ordered Sn<sub>0.4375</sub>Ge<sub>0.5625</sub> (P3m1, No. 156) by DFT (PBEsol) → V/N 27.9 Å³/atom
rubidium hexafluorotitanate (Fm-3m, No. 225) by r2SCAN meta-GGA → median photon energy hν for optical transitions 12.60 eV
Ti<sub>2</sub>IrNi<sub>3</sub> (R-3m, No. 166) by r2SCAN meta-GGA (remark: doubtful) → polarization-averaged intraband plasma energy 3.095 eV, unscreened plasma energy in the basal plane 3.016 eV, Drude plasma frequency for light polarized along c 3.247 eV
AgPdSn (R-3m, No. 166) by PET-OMAD-S (machine-learned potential) → G<sub>H</sub> 18.26 GPa, VRH-averaged elastic modulus E 51.00 GPa, C<sub>11</sub> 114.6 GPa, C<sub>12</sub> 83.40 GPa, C<sub>13</sub> 50.79 GPa, C<sub>33</sub> 140.9 GPa
ordered Mg<sub>0.5</sub>Zn<sub>0.5</sub>S<sub>0.5</sub>Se<sub>0.5</sub> (R3m, No. 160) by HSEsol → calculated E<sub>gap</sub> 2.61 eV
Cu2HgGeSSe3 (Cm), at 2 GPa by r2SCAN0 → calculated lowest direct band-gap energy E<sub>dir</sub> 1.653 eV
CdHg2S3 (Cc) by Stillinger-Weber (force field) → lowest optical phonon frequency at Γ (imaginary shown as negative) 63.82 cm^-1
AgAlS2 (P-4m2) by DSH → calculated E<sub>gap</sub> 3.32 eV [lab value: AgAlS2 (chalcopyrite, I-42d): band gap = 3.13 eV]
CoPdAg<sub>2</sub>In (P3m1, No. 156), +2.4% biaxial strain parallel to (0001) by DFT (PBEsol) → average DOS within approximately ±0.2 eV of the Fermi level 1.082 states/eV per atom, spin polarisation of the electronic states near the Fermi level -65.97 %, maximum spin magnetic moment on a single atom 1.880 μB, E<sub>strained</sub> − E<sub>unstrained</sub> 11.63 meV atom⁻¹, mean in-plane normal stress in the tension-positive convention 4.402 GPa
ordered Au<sub>2</sub>AgZn<sub>0.5</sub>Cd<sub>0.5</sub> (I4/mmm, No. 139), uniaxially strained by +3% along [110] by r2SCAN meta-GGA → lowest optical phonon frequency at Γ (imaginary shown as negative) 49.38 cm^-1
wurtzite beryllium oxide (P6<sub>3</sub>mc, No. 186), uniaxially strained by +2% along [1-100] by HISS → calculated E<sub>gap</sub> 10.67 eV [lab value: unstrained BeO (P63mc): band gap = 10.6 eV]
TaPt2Cu (Pmmm) by SCAN (remark: doubtful: it includes the strain energy of another functional's geometry) → E<sub>form</sub> -0.64 eV per atom
PbBrI (R-3m, No. 166), under 1 GPa pressure by HSE06+D3 → calculated lowest direct band-gap energy E<sub>dir</sub> 2.825 eV
InGa<sub>5</sub>AlSb<sub>7</sub> (R3m, No. 160) by PET-MAD-S 1.6 (machine-learned potential) → V/N 29.8 Å³/atom
MgCaTe<sub>2</sub> (P4/mmm, No. 123) by PBEsol+D3 → lowest optical phonon frequency at Γ (imaginary shown as negative) 46.05 cm^-1
silver lanthanum molybdate (I-4, No. 82) by r2SCAN+rVV10 → E<sub>form</sub> -2.38 eV per atom
BSi<sub>2</sub>As (I-42d, No. 122), +0.75% biaxial strain parallel to (001) by DFT (PBEsol) → lowest optical phonon frequency at Γ (imaginary shown as negative) 143.6 cm^-1
CdZn<sub>2</sub>S<sub>3</sub> (I-4m2, No. 119), (001)-plane biaxial strain: +2.25%, cell clamped out of plane by r2SCAN meta-GGA → electron band mass 0.17 m₀
Bi<sub>2</sub>STeCl<sub>2</sub> (P3m1, No. 156), uniaxially strained by -1% along [0001] by r2SCAN+D3(BJ) → E<sub>strained</sub> − E<sub>unstrained</sub> 0.193 meV atom⁻¹, uniaxial stress σ (positive in tension) -0.199 GPa
Co<sub>2</sub>NiSi<sub>3</sub>P<sub>6</sub> (C2, No. 5), under 8 GPa pressure by r2SCAN meta-GGA → longest center-to-vertex distance in the P coordination polyhedron 2.219 angstrom, volume change -6.036 %
Ba<sub>2</sub>Ta<sub>2</sub>O<sub>7</sub> (Imma, No. 74) by DFT (PBEsol) → V/N 14.6 Å³/atom
germanium monosulfide (P3m1, No. 156), +2% biaxial strain parallel to (0001) by rev-vdW-DF2 → V/N 23.8 Å³/atom [lab value: unstrained GeS (Pnma): volume = 20.48 Å³/atom (diffraction)]
CsCl-type CoGa by optPBE-vdW → E<sub>form</sub> -0.24 eV per atom [lab value: formation enthalpy = -71 kJ/mol (B2)]
MgY<sub>2</sub>GeO<sub>6</sub> (R-3, No. 148) by DFT (PBEsol) → lowest optical phonon frequency at Γ (imaginary shown as negative) 83.35 cm^-1, one-third of the trace of the high-frequency dielectric tensor 4.324, direction-averaged n(0) 2.079, birefringence (n<sub>e</sub> − n<sub>o</sub>) -0.047